Computed values

LDA gives wurtzite ZnO co-doped with Li (8.33% of cation sites) and Ga (8.33% of cation sites) (zero pressure, one Zn40Li4Ga4O48 SQS) (remark: not checked against measurements) an a lattice parameter of 3.180 Å and a c-axis length of 5.116 Å.
r²SCAN gives polar orthorhombic (Pca21) ZrO2 with La on 6.25% of the cation sites, Al on 6.25% of the cation sites and compensating vacancies on 3.12% of the O sites (stress-free, one quasi-random Zr28La2Al2O62 cell) (remark: not checked against measurements; the polar phase is strongly distorted) an a lattice parameter of 5.296 Å, a lattice parameter b of 5.110 Å and a c-axis length of 5.136 Å.
r²SCAN gives WN [Pm-3m] a unit-cell parameter a of 4.101 Å.
r²SCAN predicts that layered hexagonal (held flat) AlN with B on 16.7% of the cation sites (clamped to the wurtzite phase's (0001) plane at -1% biaxial strain, one quasi-random Al40B8N48 cell) (remark: not checked against measurements) has an a lattice parameter of 2.991 Å and a c-axis length of 4.961 Å.
r²SCAN predicts that hexagonal LuPdAl [P-62m] (remark: the lattice has imaginary phonons at 295 K in one or more functionals) has a unit-cell parameter a of 7.094 Å and a unit cell dimension c of 3.9037 Å.
PBEsol predicts that LiAg2Ge [Fm-3m] has a unit-cell parameter a of 6.302 Å. In the lab, it shows a = 6.326 Å (diffraction).
LDA predicts that Ga- and F-doped o-Hf0.5Zr0.5O2 (Pca2₁), Ga on 6.25% of cation sites and F on 3.12% of anion sites (zero pressure, one Hf15Zr15Ga2O62F2 SQS) (remark: not checked against measurements) has an a lattice parameter of 5.204 Å, a lattice parameter b of 4.986 Å and a c-axis length of 5.008 Å.
r²SCAN+rVV10 gives Mo-doped polar orthorhombic (Pca2_1) HfO2 with Mo on 12.5% of the cation sites and compensating vacancies on 6.25% of the cation sites (zero pressure, one Hf26Mo4O64 SQS) (remark: not checked against measurements) an a lattice parameter of 5.262 Å, a lattice parameter b of 4.993 Å and a c-axis length of 5.051 Å.
LDA gives polar orthorhombic (Pca21) ZrO2 with N on 3.12% of the anion sites and H on 3.12% of the anion sites (supercell of Zr32O60N2H2, σij = 0 for all components) (remark: not checked against measurements) an a lattice parameter of 5.207 Å, a lattice parameter b of 5.018 Å and a c-axis length of 5.046 Å.
PBEsol predicts that Nd-doped zinc-blende GaN (33.3% of cations replaced) (zero pressure, one Ga32Nd16N48 SQS) (remark: not checked against measurements) has an a lattice parameter of 4.794 Å.
LDA gives TiO2 in the rutile structure with Si occupying 1 of the Ti sites in 8 formula units ((110) film coherently strained to RuO2, space group P1, ideal rutile axes with a ≤ b) (remark: not checked against measurements; for one orientation of the dopants) a unit cell parameter a of 4.423 Å, a b of 4.424 Å, a cell length c of 3.077 Å, a V/Z of 30.11 Å³ and a maximum deviation of the cell angles from 90° of 0.2 deg.
r²SCAN gives a random bcc Mo0.75Ti0.25 alloy an a0 of 3.154 Å, an average Mo-Mo bond length of 2.721 Å, an average Mo-Ti nearest-neighbor distance of 2.738 Å and an average Ti-Ti bond length of 2.801 Å.
LDA predicts that cubic rocksalt (B1) ZnO with 33.3% magnesium substitution on the cation sublattice (zero pressure, one Zn32Mg16O48 SQS) (remark: not checked against measurements) has an a lattice parameter of 4.196 Å.
HSE06 gives GaN (wurtzite), Sc content 20.8% of cation sites (zero pressure, one Ga38Sc10N48 SQS) an a lattice parameter of 3.257 Å and a c-axis length of 5.205 Å.
PBEsol predicts that Sn-substituted anatase TiO2 (1 Sn on Ti sites per 8 formula units) ((101) film at +2% biaxial strain, space group Cm, the ideal anatase cell's axes) (remark: not checked against measurements) has a unit cell parameter a of 3.739 Å, a b of 3.863 Å, a cell length c of 9.894 Å, a V/Z of 35.71 Å³ and a maximum deviation of the cell angles from 90° of 1.5 deg.
r²SCAN predicts that Ga0.75Sc0.25N (wurtzite), La content 4.17% of cation sites (zero pressure, one Ga34Sc12La2N48 SQS) (remark: not checked against measurements) has an a lattice parameter of 3.309 Å and a c-axis length of 5.238 Å.